Computed values

formula & space group & system & method & calculated band gap [eV] & expt. \\
\hline
InNi$_{2}$Y & P6$_{3}$/mmc & - & vdW-DF-cx & 0.00 & - \\
Cs3Bi & P63/mmc & on the lattice of Fr3Bi & mBEEF & 0.17 & unstrained Cs3Bi (phase not stated): band gap 0.55 eV \\
XeF4 & I4/m & at 2 GPa & HSE06+D3 & 5.10 & - \\
SnHg$_{2}$SiP$_{4}$ & C2 & - & HSE & 1.24 & - \\
BaAs & P$\bar{6}$m2 & - & PBE0 & 1.60 & - \\
Ni$_{4}$RuSi$_{5}$ & Cmmm & - & vdW-DF2 & 0.00 & - \\
PbB$_{2}$SnO$_{6}$ & R$\bar{3}$ & - & HSE & 4.98 & - \\
Cd2SnPbAs2Sb2 & P1 & - & GGA-PBEsol & 0.00 & - \\
SnNb$_{2}$Hf & P2$_{1}$/m & - & GGA-PBEsol & 0.00 & - \\
ZrTeSe & P$\bar{3}$m1 & - & HSE06+D3(BJ) & 0.00 & - \\
SnGeSi$_{4}$N$_{8}$ & Pm & [100] axis strained uniaxially by +1% & mBJ & 3.94 & - \\
CoNiMn2 & P-6m2 & - & AM05 & 0.00 & - \\
C$_{4}$H$_{8}$N$_{10}$O$_{8}$ & P$\bar{1}$ & under 3 GPa pressure & HSE06+D3(BJ) & 3.63 & - \\
TaP & P6$_{3}$mc & - & r2SCAN+rVV10 & 0.00 & TaP (I41md): band gap 0 eV (metallic, no gap) \\
Mg2Sc2Hf & I4/mmm & - & r²SCAN & 0.00 & - \\
Cd2HgZn2Te5 & R3m & R3m order with 40% unlike pairs & HSE & 1.18 & - \\